DFT results

MoCoNiSi6 [I4mm]; PBE; theoretical band gap 0.00 eV
Bi2MnTe4 [R-3m, rhombohedral]; r2SCAN; largest spin moment on one atom 4.364 μB; vs expt.: ordered moment = 4.04 μB (for Mn, 10 K, neutron powder diffraction)
AlBNP [R3m, rhombohedral]; LDA; density of states within about 0.2 eV of the Fermi level 0.160 states/eV per atom
TiFe2CaO6 [R3, rhombohedral]; PBE+U (remark: doubtful); mean electron mass 8.42 m_e
MoSeTe, freestanding sheet, strained +2.4% along both in-plane axes; HSEsol (remark: doubtful); electron affinity 4.40 eV
Co2In2O5 [P63/mmc]; PBE+U; lattice constant a 3.497 Å; lattice constant c 22.75 Å
Mo2Ta2S7Se [P3m1, trigonal]; LDA; density of states within about 0.4 eV of the Fermi level 0.328 states/eV per atom
AlSb [F-43m]; PW91; volume 30.2 Å³/atom; vs expt.: volume = 28.86 Å³/atom (diffraction)
PbSiO3 [Pm-3m], -0.8% biaxial strain in the (111) plane; PBE; lattice constant a 3.730 Å; density 9.064 g/cm³; mean distance to the nearest neighbour 2.018 Å; shortest distance from Pb to its first shell of neighbours 2.628 Å; longest distance from Pb to its first shell of neighbours 2.647 Å; strain normal to the (111) plane 0.239 %; vs expt.: unstrained PbSiO3 (phase not stated): density = 6.5 g/cm³
CuMgO2 [R-3m, rhombohedral]; PBE (remark: doubtful: it includes the strain energy of another functional's geometry); energy of formation -1.52 eV/atom
Pb2SnSi3Ge6 [P31m, trigonal], -2.4% isotropic strain within the (0001) plane; PET-OMat-S (machine-learned potential); volume 25.9 Å³/atom
MoTa2HfC4 [R3m, rhombohedral], uniaxially strained by -1.5% along [1-100]; r2SCAN; lattice constant a 3.133 Å; lattice constant c 31.15 Å; density 12.76 g/cm³; mean distance to the nearest neighbour 2.212 Å; shortest distance from Hf to its first shell of neighbours 2.254 Å; longest distance from Hf to its first shell of neighbours 2.286 Å
MnPdNi6 [P4/mmm]; PET-OMat-S (machine-learned potential); volume 11.6 Å³/atom
WMo3S8 [Imm2, orthorhombic]; optB88-vdW; lowest optical phonon at the zone centre (negative if imaginary) 27.20 cm⁻¹
Ga6W2Nb [C222, orthorhombic]; r2SCAN (remark: doubtful: it includes the strain energy of another functional's geometry); energy of formation 0.04 eV/atom
GaInSe2 [P-3m1, trigonal], -2.4% isotropic strain within the (0001) plane; PET-OMAD-S+D3(BJ) (machine-learned potential) (remark: without LO-TO splitting); top optical phonon 279 cm-1
ZrVO4 [P-4m2]; PBEsol; energy of formation -2.81 eV/atom
PbCd2SSe2 [P-3m1], +3.6% biaxial strain in the (0001) plane; PET-MAD-S 1.6 (machine-learned potential); lowest optical phonon at the zone centre (negative if imaginary) -31.31 cm⁻¹
AlGaIn2As4 [Cm, monoclinic]; vdW-DF (remark: doubtful: it includes the strain energy of another functional's geometry); energy of formation -0.31 eV/atom
tetragonal ZrSrO3, uniaxially strained by -3% along [110]; PBE (remark: doubtful); hole mass (harmonic mean over directions) 0.774 m_e
PtNa2 [P63/mmc, hexagonal], +0.5% isotropic strain within the (10-10) plane; PBE; lattice constant c 6.165 Å; density 6.140 g/cm³; mean distance to the nearest neighbour 2.927 Å; shortest distance from Pt to its first shell of neighbours 2.849 Å; longest distance from Pt to its first shell of neighbours 3.255 Å; strain normal to the (10-10) plane -0.416 %
Al3InPAs3 [Pm, monoclinic], uniaxially strained by -0.8% along [001]; GFN1-xTB (tight binding); volume 22.5 Å³/atom
NiFeReTi [P4mm, tetragonal]; LDA; volume 12.3 Å³/atom
GaNiLiF6 [P-31c, trigonal]; PBE+U; volume 10.8 Å³/atom